Computed values

In the lab, MgTe2 (Pa-3) shows a volume of 28.89 Å³/atom (diffraction). At the rev-vdW-DF2 level, pyrite-type MgTe2 shows a volume per atom of 29 Å³ per atom.